[HSE06] ScLa in P-3m1: calculated VBM–CBM gap = 0.0 eV
[r2SCAN+D3(BJ)] CdSiS3 in R-3: lowest zone-centre optic mode frequency (negative when imaginary) = 58.61 1/cm
[PBEsol] YPt2Ag in I4/mmm: density of electronic states g(E) within roughly 0.2 eV on either side of the Fermi level = 0.315 states/eV per atom, average Fermi velocity = 6.576 10⁵ m/s, polycrystalline shear modulus in the Voigt-Reuss-Hill approximation = 61.12 GPa, Young's modulus (Voigt–Reuss–Hill average) = 161.9 GPa, elastic tensor component C11 = 204.2 GPa, elastic tensor component C12 = 110.8 GPa
[PET-MAD-S 1.6 (machine-learned potential)] Ba3SrGa4Si4 in P-6m2, -1.5% [0001] uniaxial strain: strain energy = 1.602 meV/atom, axial stress under uniaxial loading (tensile positive) = -1.314 GPa
[SevenNet-l3i5 (machine-learned potential)] Ba2PtZnN in P4/mmm: average volume per atom = 26 Å3/atom
[PBEsol] Mo2Si in I4/mcm: density of electronic states g(E) within roughly 0.2 eV on either side of the Fermi level = 0.772 states/eV per atom
[HSE06] ilmenite NiTiO3 in R-3, -1% uniaxial strain along [0001] (remark: not the ground state; without LO-TO splitting): ω_max(Γ) = 725 1/cm [experiment: unstrained NiTiO3 (R-3): highest zone-centre phonon 705 cm⁻¹ (powder, Raman spectroscopy)]
[PBEsol] NiZnAs in P4/nmm: electron-phonon resistivity at 300 K = 21 μΩ cm
[PBEsol+DMFT] BeAg2TiS4 in I-42m: largest lasting magnetic moment of any d shell in the paramagnetic regime = 0.039 Bohr magnetons, largest unscreened (instantaneous) d-shell local moment = 1.468 Bohr magnetons
[r²SCAN] spinel MgV2O4 in Fd-3m (remark: not the ground state): net magnetic moment μ = 0.6 μ_B/atom
[PBEsol] PtAl4 in R-3m: calculated VBM–CBM gap = 0.0 eV
[PET-OMAD-S (machine-learned potential)] SnGeSi4 in Imm2: polycrystalline shear modulus in the Voigt-Reuss-Hill approximation = 38.26 GPa, Young's modulus (Voigt–Reuss–Hill average) = 97.66 GPa, Hill-averaged Poisson ratio = 0.276, calculated Vickers hardness (empirical relation) = 5.777 GPa, longitudinal sound speed in the polycrystalline material = 5.762 km s⁻¹, aggregate shear-wave velocity VS = 3.203 km s⁻¹